Computed values

Within DFT-HSE06, the (11-20) surface of Si3C in P-6m2 (8.5 Å film) (remark: doubtful: it includes the strain energy of another functional's geometry) is found to have a surface formation energy of 0.3 J/m^2. The (010) surface of La3In2Ga2 in C2/m (6.2 Å thick layer) was studied in DFT-r2SCAN, where its mean density of states in a window of roughly ±0.2 eV centred on EF equals 0.830 states/eV per atom. Within SOGGA, substitutional Nb on the Al site (Nb_Al) in V3Al in Pm-3n (25% Nb substitution) is found to have a mean density of states in a window of roughly ±0.4 eV centred on EF of 1.286 states/eV per atom. Nb2RuIr3 in P2/m was studied in DFT-r2SCAN, where its calculated band gap Eg equals 0.0 eV. Within HSE12s, BaMgAg in P4/nmm is found to have a calculated band gap Eg of 0.0 eV. Within DFT-r2SCAN, substitutional Rh on the Se site (RhSe) in beta-InSe (substituted fraction x = 1/16) (remark: doubtful: the moment doesn't fit the electron count, so bands are partly filled on this k-mesh) is found to have a total spin moment per cell of 0.556 μB and a maximum local spin moment of 0.071 μB. A neutral Pd-site vacancy (VPd) (site 1 of 2) in Pd6CuGa in P4/mmm (pure-element reservoirs, 32-atom supercell) was studied in DFT-HSE06 (remark: doubtful: it includes the strain energy of another functional's geometry), where its formation energy E_f equals 1.1 eV. Within DFT-PBEsol, Sr3Rh2Cu in R-3c is found to have a mean density of states in a window of roughly ±0.4 eV centred on EF of 0.629 states/eV per atom. Within DFT-PBEsol, the (110) surface of NbNi2Al in P4/mmm (13.7 Å thick layer) is found to have a mean density of states in a window of roughly ±0.2 eV centred on EF of 0.624 states/eV per atom. Mg3BN3 in P4/mmm was studied in PET-MAD-S 1.6 (machine-learned potential), where its cell volume per atom equals 11 A^3/atom. In experiments on Mg3BN3 (P63/mmc), the volume is 12.46 Å³/atom (diffraction). Within AM05, a neutral interstitial Cu atom (Cu_i) in CsCaMnCl6 in C2 (simulation box of 27 atoms) (remark: doubtful: the moment doesn't fit the electron count, so bands are partly filled on this k-mesh) is found to have a total spin moment per cell of 14.14 μB and a maximum local spin moment of 4.439 μB. Within DFT-PBEsol, a neutral Ca vacancy in KCaBr3 in R-3 (30-atom cell) is found to have a total spin moment per cell of 1.999 μB and a maximum local spin moment of 0.243 μB. Within r²SCAN+D3(BJ), substitutional Se on the Te site (SeTe) (next to 2 Cd and 2 Mg) in ordered Mg0.75Cd0.25Te in P-4m2 (substituted fraction x = 1/16) is found to have a substitution energy E_sub of -0.5 eV. Ca3C3Cl2 in Cmcm was studied in DFT (LDA), where its calculated largest spacing between adjacent energy levels near the Fermi level equals 1.158 eV and its calculated HOMO-LUMO energy gap ΔEHL equals 1.158 eV. The (110) surface of MoRh3Al2 in P4/mmm (8.1 Å thick layer) was studied in vdW-DF-cx, where its vacuum work function equals 4.6 eV. PrGeSi in Imma was studied in DFT-PBEsol, where its mean density of states in a window of roughly ±0.2 eV centred on EF equals 2.590 states/eV per atom, its spin polarization ratio near the Fermi energy equals 82.22 % and its maximum local spin moment equals 2.017 μB. Substitutional As on the O site (AsO) in cubic BaZrO3 (substituted fraction x = 1/24) was studied in DFT-PBEsol, where its total spin moment per cell equals 1 μB and its maximum local spin moment equals 0.388 μB. Within DFT-HSE06, substitutional Ti on the Cr site (TiCr) in a sheet of CrI3 (substituted fraction x = 1/8) (remark: doubtful) is found to have a calculated largest spacing between adjacent energy levels near the Fermi level of 2.067 eV. Within DFT-PBEsol, the (100) surface of Rb2MnHgCl6 in Fm-3m (7.2 Å thick layer) (remark: not the ground state) is found to have an electron affinity of 5.1 eV. Bi2O2ClBr in P4mm was studied in r²SCAN+D3(BJ), where its calculated largest spacing between adjacent energy levels near the Fermi level equals 2.754 eV and its calculated HOMO-LUMO energy gap ΔEHL equals 2.754 eV. Within mBEEF, the (11-20) surface of YTlSeTe in P-6m2 (8.4 Å thick layer) is found to have a calculated band gap Eg of 1.9 eV. Within DFT-PBEsol, substitutional Zr on the Ta site (ZrTa) in Ta4Mo5 in I4/mmm (substituted fraction x = 1/12) is found to have a mean density of states in a window of roughly ±0.4 eV centred on EF of 0.686 states/eV per atom. Within MACE-MPA-0 (machine-learned potential), MoRu2 in P63/mmc is found to have a ΔEf of 0.1 eV/atom. ordered LaP0.5As0.5 in R-3m was studied in PET-OMat-S (machine-learned potential), where its elastic stiffness constant C44 equals 50.51 GPa, its polycrystalline Poisson's ratio ν (Hill average) equals 0.262, its longitudinal wave speed cL in a polycrystal equals 4.610 km s⁻¹, its transverse wave speed cT in a polycrystalline solid equals 2.618 km s⁻¹ and its Debye temperature derived from elastic moduli equals 283.1 K.